Simulation summary

[HSE06] Ga2AlAs3 (Pm, monoclinic), neutral point defect Ga_Al (site 2 of 2), 24 atoms per supercell: calculated largest spacing between adjacent energy levels near the Fermi level = 1.298 eV, calculated energy separation between the highest filled and lowest empty states = 1.298 eV
[HSE06] Cd4S2SeTe (Pm, monoclinic): calculated largest spacing between adjacent energy levels near the Fermi level = 1.231 eV, calculated energy separation between the highest filled and lowest empty states = 1.231 eV
[r²SCAN+D3(BJ)] GaAl6PAs6 (P1, triclinic), neutral point defect Va_Al (site 2 of 6), 28 atoms per supercell: calculated largest spacing between adjacent energy levels near the Fermi level = 1.489 eV, calculated energy separation between the highest filled and lowest empty states = 0.000 eV
[PBEsol] InGaAl2N4 (P-42m, tetragonal), point defect Hg_Al, 1 out of 8 (remark: doubtful: the moment doesn't fit the electron count, so bands are partly filled on this k-mesh): calculated largest spacing between adjacent energy levels near the Fermi level = 1.074 eV, calculated energy separation between the highest filled and lowest empty states = 0.000 eV
[r2SCAN] GaAl5Sb6 (Pm, monoclinic), point defect Sn_Al (site 2 of 5), 1 out of 10: calculated largest spacing between adjacent energy levels near the Fermi level = 0.548 eV, calculated energy separation between the highest filled and lowest empty states = 0.000 eV
[HSE06] MgZnO2 (R-3m, rhombohedral), biaxially strained by -3% in the (0001) plane ({111} in cubic notation): calculated largest spacing between adjacent energy levels near the Fermi level = 4.631 eV, calculated energy separation between the highest filled and lowest empty states = 4.631 eV; vs measured: MgZnO2 (alloy, P63mc): band gap = 4.5 eV (film)
[PBE0@PBE] alpha-cristobalite SiO2 (P41212), neutral H interstitial, 24-atom cell: calculated largest spacing between adjacent energy levels near the Fermi level = 6.133 eV, calculated energy separation between the highest filled and lowest empty states = 6.133 eV, net μ_spin per cell = 1 Bohr magnetons, largest atomic spin magnetic moment = 0.263 Bohr magnetons; vs measured: undoped SiO2 (phase not stated): band gap = 9.0 eV (indirect)
[rev-vdW-DF2] Sn3GeSi2N8 (Pm, monoclinic), neutral point defect Va_N (site 2 of 8), 28 atoms per supercell: calculated largest spacing between adjacent energy levels near the Fermi level = 0.751 eV, calculated energy separation between the highest filled and lowest empty states = 0.000 eV
[PBE0@PBE] Al2AsSb (P-4m2), P substituting for Sb, 1 in 8: calculated largest spacing between adjacent energy levels near the Fermi level = 1.920 eV, calculated energy separation between the highest filled and lowest empty states = 1.920 eV
[HSE06] ZrTiO4 (Pmc21), neutral Ti vacancy, 24-atom cell (remark: doubtful): calculated largest spacing between adjacent energy levels near the Fermi level = 2.026 eV; vs measured: undoped ZrTiO4 (alloy, Pbcn): band gap = 3.65 eV (diffuse reflectance at room temperature)
[HSE06] Al4SbAs3 (P-42m, tetragonal), at a (001) biaxial strain of +1.5%: calculated largest spacing between adjacent energy levels near the Fermi level = 1.299 eV, calculated energy separation between the highest filled and lowest empty states = 1.299 eV
[r2SCAN] Mg4S2SeTe (P3m1, trigonal): calculated largest spacing between adjacent energy levels near the Fermi level = 1.882 eV, calculated energy separation between the highest filled and lowest empty states = 1.882 eV
[PBE] willemite-II Si3N4: calculated largest spacing between adjacent energy levels near the Fermi level = 4.043 eV, calculated energy separation between the highest filled and lowest empty states = 4.043 eV; vs measured: Si3N4 (amorphous): band gap = 5.0 eV (stoichiometric)
[HSE06@PBE] half-Heusler LiMgP (F-43m, cubic): calculated largest spacing between adjacent energy levels near the Fermi level = 2.207 eV, calculated energy separation between the highest filled and lowest empty states = 2.207 eV; vs measured: band gap = 2.3 eV (cubic MgAgAs type (C1b, half-Heusler), powder, 300 K, UV-Vis diffuse reflectance)
[PBEsol] InGa3Al2N6 (P-4m2, tetragonal): calculated largest spacing between adjacent energy levels near the Fermi level = 1.481 eV, calculated energy separation between the highest filled and lowest empty states = 1.481 eV
[LDA] 3C-SiC (F-43m, cubic): calculated largest spacing between adjacent energy levels near the Fermi level = 1.311 eV, calculated energy separation between the highest filled and lowest empty states = 1.311 eV; vs measured: band gap = 2.2 eV (3C, bulk)
[PBEsol] NaYS2 (R-3m, rhombohedral), neutral point defect Va_Y, 28 atoms per supercell (remark: doubtful: the moment doesn't fit the electron count, so bands are partly filled on this k-mesh): calculated largest spacing between adjacent energy levels near the Fermi level = 2.296 eV, calculated energy separation between the highest filled and lowest empty states = 0.000 eV; vs measured: NaYS2 (R-3m): optical gap = 4.01 eV (at room temperature, from photoluminescence excitation spectra, on an Eu-doped single crystal)
[r2SCAN] MgCd2ZnTe4 (I-4, tetragonal): calculated largest spacing between adjacent energy levels near the Fermi level = 1.613 eV, calculated energy separation between the highest filled and lowest empty states = 1.613 eV
[r2SCAN] M-YTaO4 (C2/c, monoclinic), neutral point defect Va_O (3-fold site), 24 atoms per supercell: calculated largest spacing between adjacent energy levels near the Fermi level = 2.816 eV, calculated energy separation between the highest filled and lowest empty states = 1.583 eV; vs measured: undoped YTaO4 (C2/c): optical gap = 5.0 eV (single crystal, absorption edge from Tauc plots of polarized transmittance)
[PBE+D3(BJ)] WMoS2Te2 (P3m1, trigonal), point defect Sb_S (next to 3 Mo), x_Sb = 12.5%: calculated largest spacing between adjacent energy levels near the Fermi level = 0.294 eV, calculated energy separation between the highest filled and lowest empty states = 0.000 eV
[HSEsol] ThTi2O6 (C2/c, monoclinic), neutral point defect H_i, 36 atoms per supercell: calculated largest spacing between adjacent energy levels near the Fermi level = 3.419 eV, calculated energy separation between the highest filled and lowest empty states = 1.429 eV, net μ_spin per cell = 1 Bohr magnetons, largest atomic spin magnetic moment = 0.417 Bohr magnetons
[HSEsol] InGaZnO4 (R3m), neutral In-on-Ga antisite, 28-atom cell: calculated largest spacing between adjacent energy levels near the Fermi level = 2.793 eV, calculated energy separation between the highest filled and lowest empty states = 2.793 eV; vs measured: undoped InGaZnO4 (R-3m): band gap = 3.5 eV (single crystal)
[HSE06@PBE] In3Ga2Al3N8 (P3m1, trigonal): calculated largest spacing between adjacent energy levels near the Fermi level = 1.437 eV, calculated energy separation between the highest filled and lowest empty states = 1.437 eV
[PBE] InGa2AlO6 (R3, rhombohedral), point defect Sn_Ga (site 2 of 2), 1 out of 8: calculated largest spacing between adjacent energy levels near the Fermi level = 2.051 eV, calculated energy separation between the highest filled and lowest empty states = 0.000 eV